First-principles data

Formula & Space group & System & Theory & Remark & Result & experiment \\
\hline
CaLa2RhO6 & R-3 & -2.25% biaxial strain in the (0001) plane, other dimensions held & DFT-PBEsol & doubtful: the average over energy may be far from the value at the Fermi level itself, and can even change the other way & DOS within ~0.2 eV of E$_{F}$ 0.515 states/eV per atom & - \\
Fe3Pt2Ni3 & R3m & - & DFT-PBEsol & - & DOS within ~0.2 eV of E$_{F}$ 0.995 states/eV per atom; spin polarization P close to the Fermi level -61.41 %; maximum site-projected spin moment 2.749 μB & - \\
AlB2-type tantalum diboride & P6/mmm, No. 191 & uniaxial strain ∥ [11$\bar{2}$0]: +3.6% & DFT-PBEsol & - & DOS within ~0.2 eV of E$_{F}$ 0.325 states/eV per atom; average electron speed at the Fermi level 8.726 10⁵ m/s; strain-induced change in total energy 17.07 meV atom⁻¹; σ (uniaxial, tension positive) 16.42 GPa & - \\
Ti$_{2}$Si$_{2}$CrC$_{5}$ & P3m1, No. 156 & - & DFT-PBEsol & - & DOS within ~0.2 eV of E$_{F}$ 0.292 states/eV per atom; spin polarization P close to the Fermi level 58.74 %; maximum site-projected spin moment 1.782 μB & - \\
Mg2LuAu2Ga2 & R-3m & - & EV93 & - & DOS within ~0.2 eV of E$_{F}$ 0.432 states/eV per atom & - \\
Ir3Ag2Cu2 & I4mm & - & DFT-r2SCAN & - & DOS within ~0.2 eV of E$_{F}$ 0.664 states/eV per atom & - \\
TiCo$_{7}$ & Fm$\bar{3}$m, No. 225 & - & DFT (LDA) & - & DOS within ~0.2 eV of E$_{F}$ 1.271 states/eV per atom; spin polarization P close to the Fermi level -35.02 %; modulus of rigidity (Hill average) 113.7 GPa; aggregate Young's modulus Y (VRH) 292.2 GPa; C$_{11}$ 313.6 GPa; C$_{12}$ 183.4 GPa & - \\
Fe$_{2}$Ni & Immm, No. 71 & - & DFT-PBEsol & - & DOS within ~0.2 eV of E$_{F}$ 0.820 states/eV per atom; average electron speed at the Fermi level 3.117 10⁵ m/s; spin polarization P close to the Fermi level -51.40 %; maximum site-projected spin moment 2.571 μB & - \\
KHgH$_{3}$ & Pm$\bar{3}$m, No. 221 & - & LDA+SOC & - & DOS within ~0.2 eV of E$_{F}$ 0.120 states/eV per atom & - \\
VReSe$_{4}$ & Cm, No. 8 & at 6 GPa & rVV10 & - & DOS within ~0.2 eV of E$_{F}$ 0.388 states/eV per atom & - \\
Mg$_{3}$TiRh$_{4}$ & P4/mmm, No. 123 & - & DFT (LDA) & - & DOS within ~0.2 eV of E$_{F}$ 0.393 states/eV per atom & - \\
Lu$_{2}$IrCo & P4/mmm, No. 123 & - & LAK & - & DOS within ~0.2 eV of E$_{F}$ 0.346 states/eV per atom; average electron speed at the Fermi level 5.609 10⁵ m/s; spin polarization P close to the Fermi level 0.71 %; maximum site-projected spin moment 1.446 μB & - \\
PbGeSi3 & C2/m & - & DFT (LDA) & - & DOS within ~0.2 eV of E$_{F}$ 0.054 states/eV per atom & - \\
monoclinic NbTe2 & C2/m & +2.25% uniaxial strain along [010], other dimensions held & DFT-r2SCAN & - & DOS within ~0.2 eV of E$_{F}$ 0.422 states/eV per atom; strain-induced change in total energy 3.443 meV atom⁻¹; σ (uniaxial, tension positive) 1.876 GPa & - \\
NpSe (neptunium monoselenide) & Fm$\bar{3}$m, No. 225 & - & DFT-PBEsol & - & DOS within ~0.2 eV of E$_{F}$ 3.543 states/eV per atom; average electron speed at the Fermi level 1.011 10⁵ m/s; spin polarization P close to the Fermi level 84.53 %; maximum site-projected spin moment 3.595 μB & ordered moment 1.3 μB (for Np) \\
Zr$_{4}$InGaC$_{2}$ & R$\bar{3}$m, No. 166 & - & DFT-HSE06 & - & DOS within ~0.2 eV of E$_{F}$ 0.243 states/eV per atom & - \\
ScSe$_{3}$ & Cmcm, No. 63 & uniaxially strained by +2.4% along [010], zero transverse strain & r²SCAN+D3(BJ) & - & DOS within ~0.2 eV of E$_{F}$ 0.155 states/eV per atom; strain-induced change in total energy 2.065 meV atom⁻¹; σ (uniaxial, tension positive) 1.382 GPa & - \\
Cu$_{3}$Bi & I4/mmm, No. 139 & - & DFT-HSE06 & - & DOS within ~0.2 eV of E$_{F}$ 0.282 states/eV per atom; average electron speed at the Fermi level 10.13 10⁵ m/s & - \\
Co$_{2}$AuSn & P4/mmm, No. 123 & (100) biaxial strain, ε = -1% & LDA (VWN) & - & DOS within ~0.2 eV of E$_{F}$ 0.911 states/eV per atom; average electron speed at the Fermi level 1.920 10⁵ m/s; spin polarization P close to the Fermi level -62.79 %; maximum site-projected spin moment 0.620 μB & - \\
Ir$_{7}$Al$_{3}$ & C2/m, No. 12 & - & DFT-PBEsol & - & DOS within ~0.2 eV of E$_{F}$ 0.532 states/eV per atom & - \\
Rh$_{5}$Pt$_{4}$ & I4/mmm, No. 139 & - & DFT-r2SCAN & - & DOS within ~0.2 eV of E$_{F}$ 1.684 states/eV per atom & - \\
Ti5Sn & Cmmm & - & DFT-HSE06 & doubtful: the average over energy may be far from the value at the Fermi level itself, and can even change the other way & DOS within ~0.2 eV of E$_{F}$ 0.633 states/eV per atom & - \\
CaMn$_{2}$O$_{3}$ & Cmmm, No. 65 & - & r²SCAN+rVV10 & - & DOS within ~0.2 eV of E$_{F}$ 0.252 states/eV per atom; spin polarization P close to the Fermi level 13.68 %; maximum site-projected spin moment 3.376 μB & - \\
La$_{2}$CoSiGe & Cm, No. 8 & uniaxial strain ∥ [100]: -1.6% & DFT-PBEsol & - & DOS within ~0.2 eV of E$_{F}$ 0.813 states/eV per atom; strain-induced change in total energy 1.361 meV atom⁻¹; σ (uniaxial, tension positive) -1.261 GPa & - \\